Simulation summary

RbZn₄As₃ (P4/mmm), neutral arsenic monovacancy (VAs) (8-fold site), 32-atom cell, from the pure elements by DFT (PBEsol) → defect formation enthalpy ΔH_f 1.44 eV
SiGe3O8 (P-4m2) by DFT (PBEsol) → calculated band gap 3.47 eV
Th₂CeO₆ (Immm) by r²SCAN+D4 → volume 14.2 A^3/atom
TiMo₃Al₂C₂ (P3m1), neutral antisite aluminum on the molybdenum sublattice (AlMo) (site 2 of 3), 32-atom cell, from the pure elements by DFT (PBEsol) → defect formation enthalpy ΔH_f 1.02 eV
LiNbO₃, (101̄1)-oriented film, about 9 Å thick, with Se for the outermost O by DFT (PBE) → E_vac − E_CBM 4.53 eV
ordered W₀.₅Mo₀.₅S₁.₅Te₀.₅ (P3m1), chlorine substitutional on sulfur (ClS) (site 1 of 3), 16.7% Cl by PBE0 → calculated energy gap between occupied and unoccupied states 0.000 eV
MoN (112̄0) surface (P6₃/mmc), 7.1 Å film by DFT (r2SCAN) → work function Φ 4.23 eV [measured: MoN (phase not stated): work function 5.33 eV (capacitor top electrode material)]
ordered Sc₀.₅Al₀.₅N (101̄0) surface (R3̄m), 4.4 Å film by DFT (PBEsol) → surface energy σ 2.86 J m⁻²
InGaZnO₄ (R3m), neutral antisite gallium on the zinc sublattice (GaZn), 28-atom cell, from the pure elements by MACE-MPA-0 (machine-learned potential) → defect formation enthalpy ΔH_f -0.75 eV
Al₆PAs₃Sb₂ (P1), tellurium substitutional on arsenic (TeAs) (site 3 of 3), 1 in 9 by DFT (PBE) → substitution energy E_sub 1.05 eV
ordered Sn₀.₁₂₅Ge₀.₈₇₅ (P4̄3m), neutral tin monovacancy (VSn), 32-atom cell, Ge-rich by DFT (r2SCAN) (remark: doubtful: it includes the strain energy of another functional's geometry) → defect formation enthalpy ΔH_f 3.59 eV
TiTaSiGe (1 0 0) surface (Pmn2₁), 7.0 Å film by PET-OMat-S (machine-learned potential) → surface energy σ 1.60 J m⁻²
ZnGeN₂ (P2₁/c) by DFT (PBE) → a-axis lattice constant 5.552 Å, lattice parameter b 6.449 Å, lattice parameter c 5.528 Å, density 5.573 g/cc, mean nearest-neighbor separation 1.911 Å, interaxial angle β in the conventional cell 91.25 degrees
α-cristobalite SiO₂ (0 0 1) surface (P4₁2₁2), 10.7 Å film by HSEsol → calculated band gap 5.35 eV [measured: bulk SiO2 (amorphous, fused silica): band gap 9.0 eV (298 K)]
ordered Sn₀.₂₅Ge₀.₂₅Si₀.₅O₂ (Pm) by rSCAN → harmonic average of the effective mass of holes over crystal directions 1.388 m₀
TiMoP₂ (Imm2) by DFT (r2SCAN) → DOS near E_F (about ±0.4 eV) 0.280 states/eV per atom
ordered AlP₀.₂₅As₀.₇₅ (0 1 0) surface (Cm), 4.0 Å film by DFT (r2SCAN) → E_vac − E_CBM 3.61 eV
Hf₂TiGeO₈ (P2) by SevenNet-0 (machine-learned potential) → volume 12.8 A^3/atom
FeSe (P4/nmm) by rev-vdW-DF2 (remark: doubtful) → DOS near E_F (about ±0.2 eV) 0.749 states/eV per atom, average Fermi velocity 2.466 10⁵ m/s
La₃YO₆ (P3m1) by HSEsol → calculated maximum gap around the Fermi energy 5.338 eV, calculated energy gap between occupied and unoccupied states 5.338 eV
CdZn3O4 (Pm) by DFT (r2SCAN) → calculated band gap 0.74 eV [measured: CdZn3O4 (alloy, P63mc): band gap 2.46 eV (film, near-band-edge luminescence)]
AlN, (11-20) film, about 11 Å thick by DFT (PBEsol) → calculated band gap 2.94 eV
CaMg₄Y (P6̄m2) by PET-MAD-S 1.6 (machine-learned potential) → volume 27.4 A^3/atom
CoNiCu2 (I-4m2), Fe substituting for Co, 20% Fe by RPBE → DOS near E_F (about ±0.4 eV) 1.004 states/eV per atom, spin polarisation in the vicinity of the Fermi level -66.33 %, total spin magnetic moment of the cell 12.02 μB, maximum spin magnetic moment on a single atom 2.772 μB
PbO (P4/nmm) by DFT-LDA → volume 18.8 A^3/atom [measured: volume 19.83 Å³/atom (295 K, diffraction)]
Ta₂O₅ (Cmmm), tungsten substitutional on tantalum (WTa), 1 in 8 by DFT (PBEsol) (remark: doubtful: it includes the strain energy of another functional's geometry) → substitution energy E_sub 3.16 eV
LaTaO4 (C2/c) by DFT-LDA (remark: doubtful: it includes the strain energy of another functional's geometry) → E_form -3.62 eV atom⁻¹
Zr₃SiO₈ (Cmmm), niobium substitutional on zirconium (NbZr) (site 2 of 2), 1 in 6 by DFT (r2SCAN) → a-axis lattice constant 6.603 Å, lattice parameter b 6.611 Å, lattice parameter c 6.261 Å, average distance from the impurity site to the 6 nearest atoms 2.079 Å, volume change per atom -0.896 %
w-BN (101̄0) surface, 6.6 Å film by revPBE → ionization potential 5.56 eV
ordered Cd₀.₅Zn₀.₅Se₀.₅Te₀.₅ (Cm), neutral antisite zinc on the cadmium sublattice (ZnCd) (site 2 of 3), 24-atom cell, from the pure elements by SevenNet-0 (machine-learned potential) → defect formation enthalpy ΔH_f -0.01 eV
ordered Cd₀.₂₅Hg₀.₂₅Zn₀.₅S (112̄0) surface (P3m1), 5.9 Å film by DFT (PBEsol) → calculated band gap 2.00 eV
NbWN₂Cl₂ (Cm), freestanding sheet, 1 layer by DFT-LDA → DOS near E_F (about ±0.2 eV) 0.287 states/eV per atom